Relaxed structures from a DFT study of Be on C's site in Si2CN4 (Aea2)

They can include metastable forms and reference structures, such as a clean host or a free molecule. Learned potentials proposed many of the starting structures, and made any amorphous part.

A periodic cell (1 Be, 11 C, 48 N and 24 Si atoms, charge +1, atomic moments summing to 0.6 μB), relaxed in r2SCAN with forces of up to 0.13 eV/Å left:
84
Lattice="10.9346 0 0 5.4673 -6.963 -7.2743 5.4673 6.963 -7.2743" pbc="T T T"
C 16.414 -0.009 -14.284
N 13.573 -1.144 -12.676
C 13.53 -0.01 -12.149
N 19.286 -1.076 -11.788
C 19.163 0.125 -11.834
N 19.053 1.328 -11.818
N 13.46 1.107 -11.738
Si 7.627 -4.176 -9.742
Si 13.111 -4.079 -9.705
Si 10.347 -2.81 -9.66
Si 15.865 -2.825 -9.678
Si 11.47 2.821 -9.651
Si 16.884 2.845 -9.684
Si 14.182 4.2 -9.694
Si 8.697 4.178 -9.602
N 10.655 -1.172 -9.358
N 16.344 -1.214 -9.389
C 10.873 0.015 -9.379
C 16.399 -0.001 -9.442
N 16.448 1.209 -9.447
N 11.091 1.203 -9.341
N 17.016 -3.977 -8.952
N 7.499 3.118 -8.954
N 10.256 3.837 -8.951
N 11.595 -3.758 -8.934
N 8.827 -3.253 -8.931
N 14.334 -3.124 -8.936
N 13.004 3.193 -8.93
N 15.729 3.924 -8.946
Si 5.956 -4.497 -7.273
Si 11.445 -4.125 -7.253
Si 8.629 -2.922 -7.252
Si 7.617 2.74 -7.28
Si 10.434 4.122 -7.269
Si 15.921 4.441 -7.291
N 6.174 -6.533 -7.154
Si 14.226 -2.816 -7.246
Si 13.231 2.878 -7.247
N 5.677 6.088 -7.145
Be 7.314 6.169 -7.088
N 11.141 -5.78 -7.003
N 8.14 -1.319 -6.968
N 14.066 -1.141 -6.962
C 7.98 -0.12 -7.021
C 13.869 0.057 -6.985
N 7.794 1.076 -7.021
N 13.692 1.257 -6.954
N 10.729 5.765 -6.958
N 8.932 3.61 -6.561
N 7.472 -4.028 -6.519
N 12.935 -3.682 -6.493
N 15.687 -3.443 -6.487
N 10.176 -3.2 -6.519
N 11.675 3.188 -6.528
N 6.154 3.349 -6.527
N 14.383 3.997 -6.534
Si 8.683 4.156 -4.958
Si 4.942 -2.827 -4.852
Si 10.359 -2.781 -4.858
Si 5.947 2.891 -4.867
Si 11.43 2.876 -4.858
Si 7.637 -4.182 -4.801
Si 13.123 -4.026 -4.809
N 5.402 -1.188 -4.766
Si 14.172 4.266 -4.838
C 5.518 0.02 -4.741
N 5.645 1.224 -4.676
N 10.686 -1.133 -4.646
C 10.858 0.062 -4.634
N 11.025 1.258 -4.564
N 6.127 -3.814 -4.064
N 11.589 -3.723 -4.081
N 8.854 -3.191 -4.096
N 7.46 3.31 -4.096
N 12.942 3.259 -4.105
N 4.729 3.826 -4.073
N 10.195 3.899 -4.125
N 3.387 -2.994 -4.046
N 2.618 1.117 -2.383
N 8.299 -1.143 -2.197
C 8.169 0.056 -2.239
N 8.037 1.255 -2.227
C 2.687 -0.021 -2.039
N 2.727 -1.186 -1.582

A periodic cell (1 Be, 11 C, 48 N and 24 Si atoms, charge +1, net moment 3 μB), relaxed in DD-RSH-CAM:
84
Lattice="10.9346 0 0 5.4673 -6.963 -7.2743 5.4673 6.963 -7.2743" pbc="T T T"
C 16.417 -0.025 -14.326
Be 11.634 0.097 -13.538
N 12.91 0.916 -12.422
C 13.495 -0.132 -12.095
N 13.928 -1.194 -11.865
C 19.135 -0.004 -11.883
N 18.985 1.18 -11.894
N 19.295 -1.184 -11.83
Si 13.157 -4.183 -9.684
Si 7.676 -4.129 -9.694
Si 10.436 -2.842 -9.699
Si 15.838 -2.755 -9.733
Si 11.45 2.801 -9.681
Si 16.927 2.861 -9.669
Si 14.186 4.093 -9.701
Si 8.724 4.172 -9.678
N 10.8 -1.205 -9.478
N 16.079 -1.105 -9.543
C 10.959 -0.025 -9.493
C 16.333 0.06 -9.513
N 11.132 1.156 -9.483
N 16.567 1.225 -9.45
N 17.125 -3.594 -8.964
N 11.653 -3.8 -8.93
N 8.932 -3.223 -8.941
N 14.374 -3.208 -8.932
N 7.497 3.233 -8.922
N 12.955 3.182 -8.927
N 10.228 3.757 -8.932
N 15.703 3.824 -8.913
Si 11.483 -4.179 -7.263
Si 6.009 -3.816 -7.313
Si 8.794 -2.785 -7.291
Si 14.147 -2.774 -7.277
Si 7.666 2.813 -7.268
Si 13.149 2.838 -7.255
Si 10.415 4.127 -7.262
Si 15.908 4.183 -7.219
N 13.752 -1.158 -7.083
N 8.501 -1.147 -7.11
C 8.257 0.018 -7.1
C 13.634 0.028 -7.07
N 8.015 1.18 -7.053
N 11.142 -5.812 -7.017
N 5.69 -5.531 -7.034
N 13.511 1.209 -7.017
N 10.745 5.765 -7.035
N 5.591 5.704 -6.724
N 12.981 -3.774 -6.504
N 7.498 -3.643 -6.516
N 10.248 -3.24 -6.509
N 15.675 -3.06 -6.5
N 6.166 3.149 -6.498
N 11.634 3.177 -6.501
N 8.901 3.755 -6.51
N 14.367 3.811 -6.514
Si 7.588 -4.203 -4.9
Si 13.14 -4.148 -4.83
Si 10.381 -2.884 -4.839
Si 4.914 -2.78 -4.804
Si 6.002 2.801 -4.83
Si 11.48 2.757 -4.843
Si 8.758 4.064 -4.844
Si 14.205 4.151 -4.837
N 10.595 -1.22 -4.595
C 10.86 -0.055 -4.633
C 5.485 0.001 -4.567
N 11.112 1.114 -4.633
N 5.668 1.174 -4.553
N 5.308 -1.177 -4.532
N 6.132 -3.796 -4.096
N 11.64 -3.762 -4.071
N 8.896 -3.432 -4.076
N 3.418 -3.182 -4.071
N 7.509 3.193 -4.074
N 12.989 3.156 -4.096
N 10.25 3.728 -4.095
N 4.778 3.754 -4.087
N 8.342 -1.222 -2.347
C 8.199 -0.04 -2.294
N 2.937 -1.137 -2.198
C 2.675 0.023 -2.167
N 8.057 1.144 -2.207
N 2.396 1.185 -2.075

A periodic cell (12 C, 48 N and 24 Si atoms), relaxed in DD-RSH-CAM with forces of up to 0.12 eV/Å left:
84
Lattice="10.9346 0 0 5.4673 -6.963 -7.2743 5.4673 6.963 -7.2743" pbc="T T T"
C 10.926 0.012 -14.344
C 16.405 -0.012 -14.331
N 13.87 -1.18 -11.889
N 19.321 -1.172 -11.881
C 13.662 -0.007 -11.92
C 19.137 0.005 -11.905
N 13.451 1.166 -11.914
N 18.953 1.183 -11.885
Si 13.135 -4.154 -9.686
Si 7.67 -4.143 -9.682
Si 10.408 -2.82 -9.678
Si 15.865 -2.817 -9.687
Si 11.46 2.815 -9.683
Si 16.932 2.819 -9.682
Si 8.728 4.148 -9.682
Si 14.193 4.136 -9.683
N 10.758 -1.181 -9.465
N 16.176 -1.167 -9.491
C 10.937 -0.003 -9.485
C 16.394 0.004 -9.492
N 11.116 1.176 -9.463
N 16.61 1.177 -9.452
N 11.634 -3.77 -8.921
N 17.104 -3.743 -8.926
N 8.902 -3.203 -8.923
N 14.365 -3.213 -8.924
N 7.498 3.207 -8.924
N 12.964 3.194 -8.923
N 10.231 3.76 -8.924
N 15.699 3.761 -8.925
Si 11.463 -4.157 -7.255
Si 5.993 -4.134 -7.262
Si 8.734 -2.813 -7.257
Si 14.19 -2.817 -7.259
Si 7.661 2.821 -7.258
Si 13.142 2.818 -7.255
Si 10.403 4.135 -7.256
Si 15.87 4.155 -7.26
N 8.412 -1.167 -7.051
N 13.823 -1.18 -7.057
C 8.196 0.005 -7.062
C 13.666 0.002 -7.064
N 16.207 5.797 -7.052
N 5.644 -5.774 -7.047
N 11.134 -5.799 -7.031
N 7.979 1.177 -7.033
N 13.508 1.184 -7.03
N 10.741 5.776 -7.041
N 7.496 -3.75 -6.503
N 12.965 -3.764 -6.499
N 10.235 -3.209 -6.5
N 15.697 -3.192 -6.502
N 6.164 3.217 -6.496
N 11.634 3.193 -6.499
N 8.899 3.751 -6.501
N 14.366 3.773 -6.502
Si 7.662 -4.15 -4.839
Si 13.137 -4.142 -4.83
Si 4.934 -2.811 -4.833
Si 10.394 -2.824 -4.833
Si 5.988 2.824 -4.834
Si 11.468 2.812 -4.83
Si 8.729 4.139 -4.836
Si 14.195 4.151 -4.834
N 5.278 -1.173 -4.61
N 10.71 -1.178 -4.607
C 5.464 0.005 -4.638
C 10.933 -0.007 -4.635
N 5.65 1.181 -4.624
N 11.156 1.164 -4.622
N 6.162 -3.76 -4.076
N 11.631 -3.758 -4.076
N 3.432 -3.196 -4.075
N 8.895 -3.219 -4.073
N 7.493 3.203 -4.076
N 12.97 3.205 -4.074
N 10.228 3.745 -4.074
N 4.761 3.766 -4.071
N 2.933 -1.172 -2.189
N 8.374 -1.188 -2.194
C 2.731 0.003 -2.206
C 8.195 -0.01 -2.221
N 2.528 1.177 -2.182
N 8.014 1.168 -2.208

A periodic cell (1 Be, 11 C, 48 N and 24 Si atoms, charge -1, net moment 1 μB), relaxed in DD-RSH-CAM:
84
Lattice="10.9346 0 0 5.4673 -6.963 -7.2743 5.4673 6.963 -7.2743" pbc="T T T"
C 16.4 -0.004 -14.359
Be 10.908 0 -14.107
N 13.503 1.225 -11.952
N 19.278 -1.237 -11.911
N 13.889 -1.126 -11.875
C 19.119 -0.058 -11.925
C 13.686 0.048 -11.936
N 18.944 1.125 -11.888
Si 13.155 -4.161 -9.701
Si 7.674 -4.12 -9.679
Si 10.43 -2.834 -9.723
Si 15.863 -2.798 -9.693
Si 11.445 2.83 -9.714
Si 16.931 2.815 -9.68
Si 14.203 4.119 -9.674
Si 8.711 4.154 -9.691
C 10.935 -0.002 -9.568
N 11.088 1.181 -9.55
N 10.782 -1.185 -9.546
N 16.107 -1.15 -9.462
C 16.396 0.005 -9.489
N 16.683 1.157 -9.474
N 11.658 -3.763 -8.934
N 17.134 -3.654 -8.923
N 8.939 -3.2 -8.939
N 14.379 -3.23 -8.929
N 7.492 3.224 -8.926
N 12.937 3.193 -8.938
N 15.673 3.68 -8.925
N 10.215 3.763 -8.934
Si 11.489 -4.158 -7.27
Si 8.814 -2.764 -7.283
Si 14.177 -2.827 -7.272
Si 7.672 2.826 -7.263
Si 13.077 2.77 -7.276
Si 10.382 4.147 -7.265
Si 6.033 -3.963 -7.233
Si 15.861 4.068 -7.221
N 11.096 -5.787 -7.066
N 13.68 -1.237 -7.082
N 8.57 -1.113 -7.12
C 13.498 -0.062 -7.124
C 8.373 0.059 -7.123
N 13.288 1.105 -7.129
N 8.202 1.233 -7.089
N 10.768 5.78 -7.063
N 5.235 5.565 -6.787
N 5.727 -5.499 -6.735
N 13 -3.831 -6.507
N 7.545 -3.589 -6.501
N 10.287 -3.195 -6.503
N 15.699 -3.034 -6.514
N 6.151 2.997 -6.525
N 11.589 3.188 -6.502
N 14.337 3.578 -6.493
N 8.87 3.82 -6.508
Si 7.664 -4.094 -4.865
Si 14.212 4.091 -4.877
Si 13.143 -4.199 -4.833
Si 4.909 -2.786 -4.824
Si 10.421 -2.827 -4.827
Si 6.021 2.782 -4.845
Si 11.453 2.819 -4.828
Si 8.723 4.191 -4.84
N 10.777 -1.186 -4.605
C 10.934 -0.004 -4.622
N 11.091 1.178 -4.598
N 5.18 -1.157 -4.505
C 5.469 -0.002 -4.525
N 5.758 1.149 -4.484
N 11.641 -3.787 -4.082
N 6.17 -3.704 -4.089
N 3.421 -3.233 -4.077
N 8.91 -3.193 -4.078
N 7.511 3.23 -4.083
N 12.962 3.181 -4.076
N 4.766 3.698 -4.09
N 10.23 3.782 -4.084
N 2.912 -1.159 -2.227
N 8.384 -1.196 -2.204
C 2.707 0.015 -2.208
C 8.209 -0.02 -2.227
N 2.506 1.191 -2.153
N 8.025 1.161 -2.22

A periodic cell (1 Be, 11 C, 48 N and 24 Si atoms, charge +3, atomic moments summing to 0.7 μB), relaxed in r2SCAN:
84
Lattice="10.9346 0 0 5.4673 -6.963 -7.2743 5.4673 6.963 -7.2743" pbc="T T T"
C 10.933 0.013 -14.355
C 16.334 0.032 -14.361
N 13.746 -1.128 -12.426
C 13.601 0.052 -12.045
N 19.256 -1.166 -11.858
C 19.153 0.037 -11.915
N 19.037 1.233 -11.903
N 13.472 1.205 -11.81
Si 7.562 -3.638 -9.779
Si 16.911 2.813 -9.751
Si 8.744 4.03 -9.758
Si 13.139 -4.138 -9.733
Si 10.447 -2.784 -9.75
Si 15.806 -2.774 -9.74
Si 11.492 2.823 -9.748
Si 14.21 4.184 -9.729
N 16.32 -1.198 -9.509
C 10.921 0.028 -9.477
C 16.41 0.008 -9.505
N 11.06 1.225 -9.454
N 16.515 1.204 -9.452
N 10.777 -1.17 -9.441
N 11.614 -3.795 -8.994
N 17.049 -3.766 -8.981
N 8.918 -3.174 -8.959
N 14.32 -3.117 -8.988
N 7.516 3.127 -8.994
N 12.998 3.184 -8.995
N 10.269 3.83 -9.007
N 15.737 3.824 -9
Si 5.978 -4.135 -7.278
Si 11.506 -4.104 -7.317
Si 8.746 -2.819 -7.256
Si 14.204 -2.759 -7.302
Si 7.649 2.757 -7.318
Si 13.171 2.838 -7.32
Si 10.451 4.133 -7.343
Si 15.899 4.165 -7.326
N 11.23 -5.806 -7.074
N 5.559 -5.748 -7.072
N 8.347 -1.198 -7.036
N 13.83 -1.147 -7.032
C 8.259 0.003 -7.025
C 13.665 0.045 -7.029
N 8.185 1.21 -6.96
N 13.494 1.237 -6.962
N 5.426 5.768 -7.028
N 10.371 5.852 -7.032
Be 8.657 5.648 -6.791
N 7.524 -3.821 -6.558
N 13 -3.755 -6.568
N 15.728 -3.119 -6.562
N 6.157 3.154 -6.57
N 11.65 3.252 -6.557
N 14.372 3.841 -6.589
N 8.849 3.88 -6.628
N 10.254 -3.218 -6.547
Si 7.662 -4.076 -4.863
Si 13.145 -4.125 -4.899
Si 4.941 -2.764 -4.884
Si 10.427 -2.799 -4.877
Si 5.979 2.83 -4.886
Si 11.446 2.835 -4.895
Si 8.705 4.138 -4.881
Si 14.235 4.219 -4.933
N 10.811 -1.17 -4.664
C 10.952 0.025 -4.672
C 5.467 0.032 -4.593
N 5.641 1.224 -4.56
N 11.093 1.226 -4.627
N 5.293 -1.159 -4.546
N 12.978 3.248 -4.155
N 10.223 3.833 -4.155
N 6.147 -3.76 -4.142
N 11.63 -3.79 -4.143
N 3.414 -3.135 -4.148
N 8.9 -3.144 -4.137
N 7.491 3.24 -4.129
N 4.781 3.833 -4.146
N 8.342 -1.171 -2.156
C 8.224 0.026 -2.223
N 8.104 1.226 -2.221
N 2.712 -1.174 -2.09
N 2.6 -0.713 -1.01
